First-principles data

Formula, Symmetry, Case, experiment, Theory, Remark, Result
hexagonal IrCo(11-20) surface, #187, film 6.6 angstroms in thickness, -, r²SCAN+rVV10, -, surface energy 3.12 J/m^2
MoO2, -, "(110) film, thickness ≈ 10 Å, S substituted for the outermost O", -, r2SCAN, -, electron work function 5.18 eV
FePtCu2, I-4m2, "Ag substituting for Pt, 1 in 8", -, r2SCAN, -, a-axis lattice constant 3.761 Å; unit cell dimension c 7.260 Å; mean dopant–neighbour distance over the 12 closest atoms 2.649 Å; relative variation of the volume per atom 0.402 %
NbRh3, Pm-3m, "(311) surface, 7.0 Å film", -, r2SCAN, -, surface energy 2.91 J/m^2
NaBi2TaO6, R3, -, -, r2SCAN, -, a-axis lattice constant 5.821 Å; unit cell dimension c 14.64 Å
monoclinic NaAsS2(001) surface, #15, film 13.7 angstroms in thickness, -, HSE03, -, valence band maximum below the vacuum level 5.39 eV
Cd8SeTe7, R3m, "neutral Te vacancy (site 7 of 7), 48-atom cell, from the pure elements", -, revTPSS, doubtful: it includes the strain energy of another functional's geometry, E_f 2.51 eV
tetragonal La9Ru4In5, #139, "neutral indium monovacancy (VIn) (8-fold site), supercell size: 36 atoms", -, PBEsol, -, density of states N(E) averaged over approximately E_F ± 0.4 eV 0.874 states/eV per atom
orthorhombic SnGeTe3, #46, "indium atom occupying a tin lattice site (InSn), 1/6 substitution", -, r2SCAN, -, density of states N(E) averaged over approximately E_F ± 0.4 eV 0.267 states/eV per atom
trigonal InBP2(11-20) surface, #156, film 9.0 angstroms in thickness, -, rMS-RPBEl, -, CBM depth below vacuum 3.95 eV
tetragonal LiBaBi(100) surface, #129, film 7.5 angstroms in thickness, -, r2SCAN, -, CBM depth below vacuum 2.08 eV
LuHCl, -, "neutral hydrogen monovacancy (VH) in a sheet, 24-atom host supercell, chemical potentials taken from the elemental phases", -, PBEsol, -, E_f 0.94 eV
monoclinic NbW2Se6, #8, -, -, r²SCAN+D3(BJ), -, ρ 8.265 g/cm³; mean nearest-neighbour distance 2.537 Å; a-axis lattice constant 12.94 Å; b 3.357 Å; unit cell dimension c 10.07 Å; conventional-cell β 120.9 °
triclinic Ca4Bi4O8IBr2Cl, #1, -, -, PBEsol, -, volume per atom 19.6 Å³ per atom
hcp Ba, P63/mmc, -, "Ba (Im-3m): volume = 63.44 Å³/atom (300 K, diffraction)", MACE-MPA-0 (machine-learned potential), -, volume per atom 63.2 Å³ per atom
orthorhombic Nb5Si3, #69, "magnesium atom occupying a niobium lattice site (MgNb) (11-fold site), 1/20 substitution", -, PBEsol, -, density of states N(E) averaged over approximately E_F ± 0.4 eV 0.399 states/eV per atom
orthorhombic Cu2SnS2Se, #36, -, -, PBEsol, -, volume per atom 20.6 Å³ per atom
monoclinic Ca4GeTe2S3, #5, -, -, HSE06, -, calculated E_g 2.53 eV
Sc3SiTe2, C2/m, -, -, r2SCAN, -, volume per atom 23.9 Å³ per atom
tetragonal Ti5IrGa2, #139, -, -, PBEsol, -, compression modulus 153 GPa
tetragonal ZrTe, #129, "sheet, N = 3 layers", -, rVV10, -, electron work function 3.81 eV
tetragonal Cu2PSe4(101) surface, #121, film 4.8 angstroms in thickness, -, HISS, -, calculated E_g 0.00 eV
Ti6NO2, P-31m, "neutral B interstitial, 27-atom cell, from the pure elements", -, PBEsol, -, E_f -0.42 eV
CsRb4I5, Immm, "Br substituting for I (site 1 of 3), 1 in 15", -, HSE06, -, calculated widest gap in the density of states around E_F 4.786 eV; calculated E_LUMO − E_HOMO 4.786 eV
tetragonal CsKPdH2(110) surface, #107, film 6.0 angstroms in thickness, -, LDA, -, surface energy 0.25 J/m^2
orthorhombic Mo2VReTe8, #44, -, -, rev-vdW-DF2, -, directionally averaged hole effective mass (harmonic mean) 2.015 m₀
monoclinic Li2MnZrSe4, #10, "neutral manganese monovacancy (VMn), supercell size: 32 atoms", -, vdW-DF2, not the ground state, density of states N(E) averaged over approximately E_F ± 0.4 eV 0.183 states/eV per atom; spin polarization ratio near the Fermi energy 86.49 %; total magnetic moment per cell 12.99 Bohr magnetons; largest on-site spin moment 4.039 Bohr magnetons
monoclinic NiAuSn6(110) surface, #12, film 9.9 angstroms in thickness, -, r2SCAN, -, density of states N(E) averaged over approximately E_F ± 0.2 eV 0.489 states/eV per atom
monoclinic ZrCo3Si2, #12, "neutral silicon monovacancy (VSi) (7-fold site), 36-atom host supercell, chemical potentials taken from the elemental phases", -, PET-OMat-S (machine-learned potential), -, E_f 3.33 eV
monoclinic La3Y5Bi4As2Te2, #8, -, -, r²SCAN+D3(BJ), -, density of states N(E) averaged over approximately E_F ± 0.4 eV 0.319 states/eV per atom
hexagonal Ti2Co3Si(10-10) surface, #194, film 8.3 angstroms in thickness, -, r²SCAN+rVV10, doubtful: it includes the strain energy of another functional's geometry, surface energy 3.17 J/m^2
hexagonal ScAuIn, #187, -, -, PBEsol, -, elastic constant C13 54.29 GPa; elastic constant C33 124.2 GPa; elastic constant C44 36.21 GPa; Poisson's ratio (Hill) 0.322; longitudinal sound velocity v_l (polycrystalline) 3.931 km s⁻¹; transverse elastic wave velocity in the polycrystal 2.015 km s⁻¹